## Rb2AgSbCl6 (Fm-3m)
r²SCAN+rVV10 results
mean atomic volume: 29.3 Å3/atom

## chalcopyrite CuBSe2 (I-42d)
r²SCAN+rVV10 results
mean atomic volume: 16.7 Å3/atom

## Ni3TeO6 (P1, triclinic)
r²SCAN+U results
mean atomic volume: 10.6 Å3/atom
expt.: Ni3TeO6 (R3): volume = 10.34 Å³/atom (diffraction)

## rubidium copper scandium fluoride (Rb2CuScF6) (Fm-3m, cubic)
r²SCAN results
mean atomic volume: 15.4 Å3/atom

## LiCdInF6 (R3)
r²SCAN results
mean atomic volume: 13.8 Å3/atom

## lead magnesium fluoride (Pb2MgF6) (P-3, trigonal)
r²SCAN results
mean atomic volume: 13.4 Å3/atom

## CsRbGeF6 (P3m1)
HSE results
mean atomic volume: 18.5 Å3/atom

## nickel zirconium tungsten oxide (NiZrWO6) (P312, trigonal)
r²SCAN+U results
mean atomic volume: 11.6 Å3/atom

## K3Mn2Sb2As2 (P4mm, tetragonal)
GGA-PBE results
mean atomic volume: 33.0 Å3/atom

## LuSBr (R-3m, rhombohedral)
r²SCANh results
mean atomic volume: 27.8 Å3/atom

## EuIrGa2 (Cmcm)
GGA-PBE results
mean atomic volume: 20.2 Å3/atom

## lithium manganese selenide (LiMnSe2) (P-6m2, hexagonal)
r²SCAN results
mean atomic volume: 21.7 Å3/atom